Computed values

monoclinic AlAsIn₂P₂ (Cm, #8), on the lattice of In2GaP2As by MS0 -> calculated E_g (direct) 1.404 eV
triclinic C₁₄H₁₂O₈S₄ (P1̄, #2), +0.5% uniaxial strain along [001] by r²SCAN+D3(BJ) -> calculated E_g (direct) 0.920 eV
rhombohedral AsBiTe₃ (R3m, #160) by HSE06+D3 -> calculated E_g (direct) 0.658 eV
triclinic Cl₆OSTi (P1̄, #2), at 1 GPa by HSEsol -> calculated E_g (direct) 3.604 eV
antipolar orthorhombic zirconia by TPSSh -> calculated E_g (direct) 4.941 eV [lab value: ZrO2 (monoclinic, P21/c): smallest direct gap = 5.3 eV (electron energy loss spectroscopy)]
LiLu2NbO6 (P21/c), -0.8% biaxial strain in the (010) plane by HSE06 hybrid DFT -> calculated E_g (direct) 5.301 eV, ΔE vs. the undeformed cell 0.782 meV atom⁻¹, mean in-plane normal stress in the tension-positive convention -1.338 GPa
monoclinic C₃H₅AuClN (P2₁/m, #11) by evGW0@r²SCAN -> calculated E_g (direct) 6.312 eV
monoclinic GeO₄Ti (Cm, #8) by DD-r²SCANH -> calculated E_g (direct) 5.105 eV
trigonal Ba₃Nb₂O₉Sr (P3̄m1, #164), +4.5% shear strain between [0001] and [11-20] by HSE06 hybrid DFT -> calculated E_g (direct) 4.425 eV
W2S3Se (R3m) by r²SCAN+rVV10 -> calculated E_g (direct) 1.810 eV
monoclinic La₂Zr₂O₇ (lanthanum zirconate) (C2/m, #12) by HSE06 hybrid DFT -> calculated E_g (direct) 5.665 eV
monoclinic SSe₅Zr₃ (Cm, #8) by HSE06 hybrid DFT -> calculated E_g (direct) 1.184 eV
orthorhombic BaCu₂Se₂, -1.5% biaxial strain in the (001) plane by evGW@r²SCAN -> calculated E_g (direct) 1.300 eV, median energy of optical transitions 4.723 eV [lab value: unstrained BaCu2Se2 (Pnma): band gap = 1.63 eV (diffuse reflectance)]
hexagonal lithium peroxide (P6₃/mmc, #194), +0.75% uniaxial strain along [1-100] by GGA-PBEsol -> calculated E_g (direct) 2.128 eV [lab value: unstrained LiO (P63/mmc): optical gap = 3.0 eV (powder, 295 K, UV/Vis diffuse reflectance)]
rhombohedral SeTe₂ (R3m, #160) by GW (G0W0 from r²SCAN) -> calculated E_g (direct) 0.998 eV
C16H11IO (P1) by DD-r²SCANH -> calculated E_g (direct) 4.179 eV